DFT results

When RbPb2PBr2 (P-6m2) (+1% (0001) biaxial strain) is calculated with GW (G0W0@PBE), the calculated band gap is 0.6 eV. We ran hybrid DFT (HSE06) on InGaAl2N4 (P-42m) and found that its calculated band gap is 3.1 eV. When Lu4ScGaAl2O12 (R3) (uniaxial strain ε = +2.4% along [1-100]) is calculated with PBE0, the calculated band gap is 6.3 eV. When Nb2WMoO8 (Pmmm) is calculated with DFT (PBEsol), the calculated band gap is 0.0 eV. We ran DFT (PBE) on Co2Ni2GeSi3 (Pm) (-3% (001) biaxial strain) and found that its calculated band gap is 0.0 eV. We ran DFT (PBE) on PbCaSn2O6 (P4/mmm) and found that its calculated band gap is 1.2 eV. We ran optB86b-vdW on Mg3Cd4SeTe6 (Cm) (-2% biaxial strain in the (001) plane) and found that its calculated band gap is 1.2 eV. We ran DFT (r2SCAN) on Ba2ZrPbO6 (P4/mmm) (at 2.5 GPa) and found that its calculated band gap is 1.0 eV. When γ-Si3N4 (Fd-3m) (+1.6% (001) biaxial strain) is calculated with HSE06@PBE, the calculated band gap is 4.4 eV. In the lab, unstrained Si3N4 (γ, spinel, Fd-3m) shows a band gap of 5.05 eV. When Al3P2As (Imm2) (+2% uniaxial strain along [001]) is calculated with AM05, the calculated band gap is 1.3 eV. We ran revPBE on Ni3Zn4 (C2/m) and found that its calculated band gap is 0.0 eV. We ran PBE0@PBE on Rb2GeSe3 (C2/m) (uniaxial strain ε = -2.4% along [001]) and found that its calculated band gap is 3.1 eV. We ran revTPSS on Hf2Ta3C5 (C2/m) and found that its calculated band gap is 0.0 eV. We ran PW91 on MnFeNi6 (P4/mmm) (+1.5% (100) biaxial strain) and found that its calculated band gap is 0.0 eV. We ran DFT (PBE) on NbMoN2 (P63/mmc) (+1.6% uniaxial strain along [0001]) and found that its calculated band gap is 0.0 eV. We ran DFT (r2SCAN) on pre-perovskite PbTiO3 (I4/m) (+3.6% biaxial strain in the (001) plane) and found that its calculated band gap is 2.8 eV. When Ti4CrMoN6 (C2/m) ([100] axis strained by +3.6%, remaining dimensions unchanged) is calculated with DFT (PBEsol), the calculated band gap is 0.0 eV. When Al4Te2SeS (P3m1) (at 2 GPa) is calculated with HSE06@PBE, the calculated band gap is 1.3 eV. We ran HSE06@PBE on MgZnO2 (R3m) (-2.25% (10-10) biaxial strain) and found that its calculated band gap is 3.5 eV. As measured, Mg0.5Zn0.5O (alloy) has a band gap of 4.5 eV (film, metastable solid solution). We ran HSEsol on rutile TiO2 (P4_2/mnm) (biaxially strained by +2.4% in the (110) plane, cell otherwise fixed) and found that its calculated band gap is 3.1 eV. Experiment gives unstrained TiO2 (rutile, P42/mnm) a band gap of 3.0 eV (direct). We ran rSCAN on Si7C (P-43m) and found that its calculated band gap is 0.0 eV. We ran hybrid DFT (HSE06) on calcite-type ScBO3 (R-3c) and found that its calculated band gap is 6.2 eV. When AgCuS (P4/nmm) (at 8 GPa) is calculated with DFT (PBE), the calculated band gap is 0.0 eV. Experiment gives AgCuS (room-temperature orthorhombic (beta), Cmc21) at ambient pressure a band gap of 0.9 eV (optical diffuse reflectance). We ran SCAN on antiperovskite Fe3NiN (at 1.5 GPa) and found that its calculated band gap is 0.0 eV.